| Crystal | Space group | Case | measured | Functional | Remark | Result |
|---|---|---|---|---|---|---|
| tetragonal B1 In2 P3 | I-4m2 | - | - | RPA@r2SCAN | - | E_f -0.03 eV atom⁻¹ |
| monoclinic La2 O12 Ta2 Y3 | C2/m | - | - | SevenNet-l3i5 (machine-learned potential) | - | volume per atom 14.5 Å³/atom |
| Zr3Mg | Pmmm | - | - | HSE06 hybrid DFT | doubtful | average band velocity magnitude at EF 2.405 10⁵ m/s |
| FrCsIn2S4 | C2 | - | - | PET-MAD-S 1.6 (machine-learned potential) | - | E_f -1.16 eV atom⁻¹ |
| monoclinic ordered Mg0.5Cd0.5Te0.75S0.25 | Pm | - | - | PET-MAD-S 1.6 (machine-learned potential) | - | polycrystalline shear modulus in the Voigt-Reuss-Hill approximation 8.99 GPa; E_Hill 23.66 GPa; highest zone-center phonon frequency of the computed cell 319.0 cm^-1; ΔH_mix relative to MgCdTe2 (Pm) and MgCdS2 (Pm) 2.912 meV/atom; Poisson's ratio (Voigt–Reuss–Hill average) 0.317; longitudinal sound velocity vl (polycrystalline) 2.827 km s⁻¹ |
| orthorhombic ordered Cd0.5Zn0.5Te | Pmm2 | under biaxial strain of -1% in the (001) plane | - | GW (G₀W₀@r2SCAN) | - | calculated smallest direct gap 1.900 eV |
| orthorhombic Al1 Co1 Ni1 Rh1 | Pmmm | - | - | HSE06 hybrid DFT | doubtful: it relaxed to a cell whose proportions differ from the given one's by over 8% | volume per atom 12.7 Å³/atom |
| monoclinic ordered BaZn1.5Cd0.5O3 | C2 | - | - | HSE06 hybrid DFT | - | lowest optical phonon frequency at Γ (imaginary shown as negative) 59.29 cm^-1 |
| hexagonal Al3 Nb2 Ni1 | P63/mmc | - | - | PET-OMat-S (machine-learned potential) | - | polycrystalline shear modulus in the Voigt-Reuss-Hill approximation 107.5 GPa; E_Hill 260.9 GPa; second-order elastic constant C11 293.0 GPa; second-order elastic constant C12 61.97 GPa; second-order elastic constant C13 91.50 GPa; second-order elastic constant C33 290.3 GPa |
| Cs2Be2PAs | P-6m2 | - | - | r2SCAN meta-GGA | - | average electron effective mass 0.34 m_0 |
| GeO2 | P21/c | - | GeO2 (rutile-type, P42/mnm): highest zone-centre phonon 873 cm⁻¹ (300 K, micro-Raman spectroscopy) | DFT (PBEsol) | without LO-TO splitting | highest-frequency Γ mode without LO–TO splitting 917 cm^-1 |
| monoclinic Ag1 F5 Rb1 | C2/m | - | - | r2SCAN meta-GGA | without LO-TO splitting | highest-frequency Γ mode without LO–TO splitting 609 cm^-1 |
| trigonal F6 Li2 Sn1 | P-31m | - | - | DFT (PBEsol) | - | volume per atom 10.8 Å³/atom |
| orthorhombic Ba1 Mg3 O5 Sr1 | Imm2 | - | - | rigid-ion Morse (force field) | - | polycrystalline shear modulus in the Voigt-Reuss-Hill approximation 37.68 GPa; E_Hill 100.1 GPa; highest zone-center phonon frequency of the computed cell 629.0 cm^-1; Poisson's ratio (Voigt–Reuss–Hill average) 0.328; longitudinal sound velocity vl (polycrystalline) 5.690 km s⁻¹; S-wave velocity of the polycrystalline material 2.877 km s⁻¹ |
| hexagonal Ag1 Al2 Cu1 O4 | P-6m2 | under biaxial strain of -1% in the (0001) plane | - | r2SCAN meta-GGA | - | volume per atom 10.3 Å³/atom |
| Cs3NaAuI2Cl | Pm | - | - | DFT (PBEsol) | - | polycrystalline shear modulus in the Voigt-Reuss-Hill approximation 3.16 GPa; E_Hill 8.14 GPa; Poisson's ratio (Voigt–Reuss–Hill average) 0.288; longitudinal sound velocity vl (polycrystalline) 1.609 km s⁻¹; S-wave velocity of the polycrystalline material 0.879 km s⁻¹ |
| V3Zn | P4/mmm | - | - | r2SCAN meta-GGA | - | E_f -0.02 eV atom⁻¹ |
| NaLiSO4 | I-4 | on the lattice of NaLiSeO4 | - | HSE06 hybrid DFT | - | average nearest-neighbor distance ⟨dNN⟩ 1.698 angstrom; average distance from the S site to its 4 nearest neighbors 1.480 angstrom |
| trigonal Pt1 Y3 Zn2 | P-3m1 | - | - | SOGGA11 | - | volume per atom 23.0 Å³/atom |
| tetragonal La1 Pd2 Y1 | P4/mmm | using the LaYAg2 cell parameters | - | HISS+SOC | - | calculated band gap Eg 0.00 eV |
| hexagonal C2 Si1 Ti4 Zn1 | P-6m2 | - | - | DFT (PBEsol) | - | volume per atom 13.0 Å³/atom |
| Zn4Pd2GaAl | P-6m2 | - | - | DFT (PBEsol) | - | calculated band gap Eg 0.00 eV |
| orthorhombic Cl7 Rb1 Sc2 | Cmmm | under biaxial strain of -1.5% in the (001) plane | - | r2SCAN+D3(BJ) | - | static dielectric constant κ 11.4 |
| trigonal Ba1 Ir1 O6 Rh1 | P312 | under uniaxial strain of +1% in the [0001] direction | - | HSE06 hybrid DFT | - | volume per atom 14.9 Å³/atom |